Computed values

Crystal, Space group, Case, Theory, Average volume per atom [Å3/atom], measured
TiFe6Ge6, P6/mmm, -, DFT-PBE, 13.5, volume = 13.37 Å³/atom (diffraction)
Al₃NO₃, #166, -, MACE-MPA-0 (machine-learned potential), 9.3, -
CrFeB2, I41md, -, SevenNet-l3i5 (machine-learned potential), 8.3, -
NbVP (niobium vanadium phosphide), #62, -, DFT-PBE, 14.2, -
Sn₂C₃Si₃, #156, -, DFT-PBE, 16.1, -
nickel diarsenide (NiAs₂), #15, -, DFT (LDA), 16.7, NiAs2 (Pnnm): volume = 16.29 Å³/atom (diffraction)
LiInSeTe, #156, -, DFT-PBEsol, 24.2, -
TiNbCo4, F-43m, -0.75% biaxial strain in the (001) plane, SevenNet-l3i5 (machine-learned potential), 12.4, -
TaVO₅ (tantalum vanadium oxide), #63, at 6 GPa, DFT-PBEsol, 14.6, TaVO5 (Pnma) at ambient pressure: volume = 16.19 Å³/atom (diffraction)
BaCaTi₂O₆ (barium calcium titanium oxide), #123, -0.75% biaxial strain parallel to (001), DFT-PBEsol, 11.9, -
intermetallic PdAu₃, #12, -, DFT-PBE, 17.2, -
magnesium silicon nitride (MgSiN₂), #160, -, DFT (r2SCAN), 10.8, -